First-principles data

When AlBNP (Pmm2) (-1.2% [001] uniaxial strain) is calculated with HISS, the DOS near E_F (about ±0.2 eV) is 0.134 states/eV per atom.
When BaRu2GeAs (I4mm) is calculated with HISS, the lowest zone-center optical phonon frequency (negative if imaginary) is 95.06 1/cm.
When pyrochlore Lu2V2O7 (+2.4% [110] uniaxial strain) is calculated with r²SCAN+D3(BJ), the net spin moment is 0.2 μB per atom. Measurements on Lu2V2O7 (Fd-3m) find a net moment of 0.176 μB/atom (at 5 K, by magnetisation measurements, on a polycrystal).
When ordered Zn0.5Cd0.5Se0.25Te0.75 (C2) is calculated with r2SCAN meta-GGA, the direction-averaged hole mass m_h (harmonic mean) is 0.235 m0.
When Pb3CdSe4 (C2/m) (-1.5% biaxial strain in the (010) plane) is calculated with r2SCAN meta-GGA, the V/N is 27 Å³/atom.
When RbNa2Sc3Se6 (Cm) is calculated with GGA-PBEsol, the computed VBM–CBM gap is 1.3 eV.
When BaHfV2O8 (P-3m1) is calculated with r2SCAN meta-GGA (remark: doubtful), the direction-averaged hole mass m_h (harmonic mean) is 2.141 m0.
When ScAgSe2 (P3m1) is calculated with B3PW91, the computed VBM–CBM gap is 2.4 eV.
When TlAlS2 (I-4m2) (on the lattice of KAlS2) is calculated with DFT-LDA, the computed lowest direct bandgap is 2.005 eV.
When V2S3 (R-3c) is calculated with DFT-LDA, the V/N is 15 Å³/atom.
We ran HSE06 hybrid DFT on Zr4CO3 (Pm-3m) and found that its transverse acoustic velocity v_T in polycrystalline form is 3.863 km s⁻¹ and its Debye temperature derived from elastic moduli is 560.6 K.
We ran r2SCAN meta-GGA on VIrCo (P6_3/mmc) (+0.75% equibiaxial strain in (0001)) and found that its lattice strain perpendicular to the (0001) planes is -0.405 %.